Calculated properties

| compound | space group | case | experimental value | functional | remark | calculated E_g [eV] |
|---|---|---|---|---|---|---|
| Ni4RhAl5 | P4/mmm | - | - | HSE06 hybrid DFT | - | 0.00 |
| CO2 | Pa-3 | +3% uniaxial strain along [110], other dimensions held | - | HSE06+D3 | - | 8.52 |
| monoclinic ordered GeSe0.25Te0.75 | Pm | uniaxially strained by +1.6% along [100], zero transverse strain | - | evGW0@r2SCAN | - | 0.25 |
| monoclinic Li2SnGeS4 | Cm | - | - | HSE06 hybrid DFT | - | 2.70 |
| hexagonal zinc sulfide | - | applied [1-100]–[11-20] shear of +3.6% | unstrained ZnS (2H, P63mc): band gap = 3.91 eV (2 K, gap at Gamma) | GGA-PBEsol | - | 2.07 |
| monoclinic BiSe2 (bismuth diselenide) | C2/m | -1.2% [010] uniaxial strain | - | HSE06+D3 | - | 1.29 |
| orthorhombic Sb2O3 (antimony trioxide) | Pmmn | - | Sb2O3 (Fd-3m): optical gap = 4.0 eV (roughly, for indirect transitions, at an unstated temperature, by optical measurements) | HSE06@PBE | - | 2.05 |
| tetragonal intermetallic Ta2MnPd9 | P4/mmm | - | - | HSE06 hybrid DFT | - | 0.00 |
| monoclinic PbHfSiO5 | C2/c | biaxially strained by +1.5% in the (100) plane | - | HSE06 hybrid DFT | - | 4.71 |
| hexagonal GdH3 (gadolinium trihydride) | P63/mmc | - | GdH3 (P-3c1): optical gap = 2.55 eV (at an unstated temperature, by optical transmission, on a film) | PBEsol+SOC | - | 0.00 |
| orthorhombic Pd7PbSb2 (palladium lead antimonide) | Fmmm | - | - | r2SCAN-L | - | 0.00 |
| orthorhombic Ce2N2Cl5 | Cmmm | P = 3 GPa | - | r2SCAN meta-GGA | - | 0.00 |
| Cu2HgHfS3Se | Cm | - | - | GGA-PBEsol | - | 0.55 |
| tetragonal Ti2FeIr2PdAl2 | P-4m2 | - | - | PBEsol+SOC | - | 0.00 |
| monoclinic CsCrSb2S7 | C2 | ↑↑ spin arrangement | - | HSE06 hybrid DFT | doubtful: the step to a band edge, which was taken from another method's bands, may not hold here | 2.12 |
| Li4NCl | R-3m | +3% biaxial strain in the (10-10) plane, other dimensions held | - | GGA-PBEsol | - | 1.72 |